Computed values

Crystal; Symmetry; System; Theory; Remark; Result; experimental value
orthorhombic AgLaSrSe3; Cmcm; -; HSE12+SOC; -; calculated band gap 2.50 eV; -
rhombohedral Sc4Ba3O9; R-3; -; HSE; -; calculated smallest direct gap 5.327 eV; -
triclinic Mo2W; P-1; +3% (010) biaxial strain, out-of-plane dimension fixed; r²SCAN; -; lowest optical phonon at the zone centre (negative if imaginary) 109.4 cm⁻¹; -
In4PAsN2; P-42m; -; r²SCAN; -; bulk modulus 90 GPa; -
orthorhombic ordered InP0.75As0.25; Pmm2; -; sX-LDA; -; volume 25.8 Å³/atom; -
triclinic BiSb5O8S; P1; -; GGA-PBEsol; -; mean distance from Sb to its 5 nearest neighbours 2.293 Å; -
orthorhombic Pt4MoHf; Pmmm; -; r²SCAN; -; calculated band gap 0.00 eV; -
tetragonal AgMnSc2C; P4/mmm; uniaxial [001] strain of +1%; r²SCAN; -; mean transverse strain -0.185 %; -
trigonal LaCaNaH6; P3; -; HISS; -; calculated band gap 4.67 eV; -
alpha-zinc pyrovanadate; -; uniaxial [001] strain of -1%; HSE; -; volume 13.4 Å³/atom; unstrained Zn2V2O7 (C2/m): volume = 12.71 Å³/atom (diffraction)
monoclinic GaInPoSe2; Cc; -; PET-MAD-S 1.6+D3(BJ) (machine-learned potential); -; lowest optical phonon at the zone centre (negative if imaginary) 28.31 cm⁻¹; -
FeSb2; Pnnm; -; r²SCAN; without LO-TO splitting; highest zone-center phonon frequency 288 cm-1; highest zone-centre phonon = 269 cm⁻¹ (orthorhombic Pnnm, single crystal, 295 K, polarized infrared reflectance)
cubic GaNiTa; F-43m; (001) biaxial strain, ε = -1%; GGA-PBEsol; -; "energy relative to the unstrained cell 3.168 meV/atom; mean in-plane stress, positive in tension -3.365 GPa"; -
monoclinic ZnSn2BeTe4; C2/m; -; PET-MAD-S 1.6 (machine-learned potential); -; formation energy -0.15 eV/atom; -
GaTa2C MAX phase; P63/mmc; uniaxial [1-100] strain of +1.2%; HSE; -; lowest optical phonon at the zone centre (negative if imaginary) 64.00 cm⁻¹; -
cubic Co3VS4; P-43m; -; PET-OMat-S (machine-learned potential); without LO-TO splitting; highest zone-center phonon frequency 451 cm-1; -